{"compound": "Sr-Ag-Ga compound SrAg2Ga3", "space_group": "P6/mmm", "method": "r2SCAN meta-GGA", "formation energy per atom [eV/atom]": -0.3}
{"compound": "TiNi2In", "space_group": "P4/mmm", "method": "BEEF-vdW", "formation energy per atom [eV/atom]": -0.3, "expt.": "TiNi2In (Fm-3m): formation enthalpy = -114 kJ/mol (by high-temperature direct reaction calorimetry)"}
{"compound": "Ti-Cu-Al compound Ti5Cu3Al2", "space_group": "P3m1", "method": "HSE06 hybrid DFT", "remark": "doubtful: it includes the strain energy of another functional's geometry", "formation energy per atom [eV/atom]": 0.0}
{"compound": "strontium carbide SrC2", "space_group": "C2/m", "method": "AM05", "remark": "doubtful: it includes the strain energy of another functional's geometry", "formation energy per atom [eV/atom]": 0.1, "expt.": "SrC2 (tetragonal, I4/mmm): formation enthalpy = -84.5 kJ/mol, or -0.292 eV/atom (298 K)"}